Within r2SCAN+rVV10, defect stannite zinc selenogallate is found to have a ρ_calc of 5.24 g/cm^3, a decomposition energy ΔEd (compound minus competing phases) of 7 meV/atom and a cohesion energy of 3.40 eV atom⁻¹. Experiment gives ZnGa2Se4 (tetragonal) a density of 5.215 g/cm³ (calculated from X-ray cell).
Within r2SCAN+rVV10, NiBTe3 (I4/mmm) is found to have a cell volume per atom of 24.0 A^3/atom.
Within DFT (r2SCAN), Tc3Li6N6HF2 (P6_3/mcm) is found to have an elastic shear modulus of 101 GPa and an E-modulus of 247 GPa.
Within DFT (r2SCAN), Mn4Si3 (I222) is found to have a cell volume per atom of 12.8 A^3/atom.
Zr2Te5 (P6_3/mmc) was studied in r2SCAN+rVV10, where its formation energy from the elements equals -0.72 eV atom⁻¹.
Within r2SCAN+rVV10, Ag3ScZrTe5 (Cm) is found to have a magnetization M of 0.00 μB per atom.
Within DFT (r2SCAN), Ta3FeN6 (Ia-3) is found to have a largest atomic magnetic moment of 3.75 Bohr magnetons, a saturation magnetisation μ_0M_s of 0.00 T and an E(lowest non-FM order) − E(FM) of -53 meV per magnetic atom.
Within r2SCAN+U, GaFe2O4 (P4_1) is found to have a formation energy from the elements of -1.81 eV atom⁻¹.
cristobalite-type boron orthophosphate (I-4) was studied in r2SCAN0, where its theoretical VBM–CBM gap equals 10.82 eV.
A (100)-oriented surface of Mn5SiO12 (Cmmm) was studied in DFT (r2SCAN), where its work function φ equals 6.49 eV.
Within DFT (r2SCAN), Y2Ca2O5 (P-1) is found to have a magnetization M of 0.00 μB per atom.
Within DFT (r2SCAN), FeCoSi (C2/m) is found to have a ρ_calc of 7.38 g/cm^3, a decomposition energy ΔEd (compound minus competing phases) of 79 meV/atom, a cohesion energy of 5.00 eV atom⁻¹ and a density of states at the Fermi level of 0.47 per eV per atom.
Ba2Zn2Be2Mn2As2Te5 (I-4m2) was studied in r2SCAN+rVV10, where its magnetization M equals 0.00 μB per atom.
Fe2Si2O7 (C2/m) was studied in r2SCAN+U, where its largest atomic magnetic moment equals 4.01 Bohr magnetons, its saturation magnetisation μ_0M_s equals 0.00 T and its E(lowest non-FM order) − E(FM) equals -38 meV per magnetic atom.
Within DFT (r2SCAN), a (010)-oriented surface of Nb16Ba3O23 (Cmmm) is found to have a work function φ of 2.45 eV.
A (001)-oriented surface of GaMg3N3 (Cc) was studied in DFT (r2SCAN) (remark: may be polar), where its γ_surf equals 1.10 J m⁻².
molybdenum(II) oxide (I4_1/amd) was studied in DFT (r2SCAN), where its formation energy from the elements equals -1.49 eV atom⁻¹.
Within DFT (r2SCAN), OsAlO4 (P2_1/c) is found to have a largest atomic magnetic moment of 0.81 Bohr magnetons, a saturation magnetisation μ_0M_s of 0.00 T and an E(lowest non-FM order) − E(FM) of -103 meV per magnetic atom.
SnMg2PBr3 (P4/nmm) was studied in r2SCAN+rVV10, where its formation energy from the elements equals -0.91 eV atom⁻¹.
Ni3HfO5 (P21/m) was studied in r2SCAN+U, where its cell volume per atom equals 10.5 A^3/atom.
Within r2SCAN+rVV10, V3Te2 (I4/mmm) is found to have a magnetization M of 0.17 μB per atom.
Mg2CaAs2 (P-3m1) was studied in hybrid DFT (HSE06), where its cell volume per atom equals 23.4 A^3/atom. In experiments on Mg2CaAs2 (P-3m1), the volume is 23.26 Å³/atom (diffraction).
Within DFT (r2SCAN), Pt3Si (I4/mcm) is found to have a ρ_calc of 17.29 g/cm^3, a decomposition energy ΔEd (compound minus competing phases) of 109 meV/atom, a cohesion energy of 5.92 eV atom⁻¹ and a density of states at the Fermi level of 0.19 per eV per atom. Measurements on Pt3Si (α, low-temperature, GePt3 type, C2/m) find a density of 17.56 g/cm³.
Within DFT (r2SCAN), AlMn3Zr2 (R-3m) is found to have a ρ_calc of 6.11 g/cm^3, a decomposition energy ΔEd (compound minus competing phases) of 23 meV/atom, a cohesion energy of 4.40 eV atom⁻¹ and a density of states at the Fermi level of 0.75 per eV per atom.